Compound  Space group  System  Functional  Remark  Result  observed
CuAg  No. 11  -  EAM (force field)  doubtful  bulk modulus B0 114 GPa  -
Mo6SnPb  No. 123  -  GGA-PBEsol  -  min. optical phonon freq. at Γ (imag. as negative) -73.89 1/cm  -
Cu2MnSnS4  Aem2  on the lattice of Cu2HgSnS4  HSE  -  largest local spin magnetic moment μ_spin 4.442 μ_B  unstrained Cu2MnSnS4 (I-42m): ordered moment = 4.28 μB (single crystal, for Mn, 2 K, single-crystal neutron diffraction)
ordered In0.125Ga0.875Te0.25Se0.75  No. 156  -  HSE06+D3(BJ)  -  theoretical minimum direct band gap 0.763 eV  -
ScInGaAlO6  No. 146  -  MS1  -  theoretical minimum direct band gap 3.218 eV  -
Ti2Fe2RhPtAl2  No. 115  -  AM05  doubtful  density of electronic states g(E) within roughly 0.2 eV on either side of the Fermi level 0.418 states/eV per atom; spin polarization ratio near the Fermi energy 3.92 %; largest local spin magnetic moment μ_spin 0.832 μ_B  -
CaGe2P2  No. 166  -  GGA-PBEsol  -  density of electronic states g(E) within roughly 0.2 eV on either side of the Fermi level 0.089 states/eV per atom  -
ordered CdSe0.5S0.25Te0.25  No. 8  -  PET-OMat-S (machine-learned potential)  -  atomic volume 30.5 Å³ per atom  -
WP4  No. 15  -  r²SCAN  -  theoretical VBM–CBM gap 0.00 eV  -
C5H4N2O3Te2  P-1  -  vdW-DF-cx  -  theoretical minimum direct band gap 2.041 eV  -
C36H30N4  No. 2  -  LDA  doubtful: the cell isn't fully relaxed  theoretical VBM–CBM gap 0.67 eV  -
RbYbSe2  No. 166  -0.5% (0001) biaxial strain  MACE-MPA-0 (machine-learned potential)  doubtful: it relaxed to a cell whose proportions differ from the given one's by over 8%  atomic volume 33.0 Å³ per atom  -
CS2  No. 64  -  LDA  doubtful: it relaxed to a cell whose proportions differ from the given one's by over 8%  atomic volume 21.8 Å³ per atom  -
Ti6C5N  C2/m  -  SevenNet-0 (machine-learned potential)  -  min. optical phonon freq. at Γ (imag. as negative) 130.8 1/cm  -
chalcopyrite CdSiAs2  I-42d  -1.5% biaxial strain in the (100) plane  r²SCAN  -  orientationally averaged effective hole mass (harmonic average) 0.167 m₀; strain energy 3.662 meV per atom; avg. in-plane stress (+ = tension) -1.568 GPa  -
Sn4GaS8  No. 216  -  GGA-PBEsol  -  formation energy per atom -0.41 eV atom⁻¹  -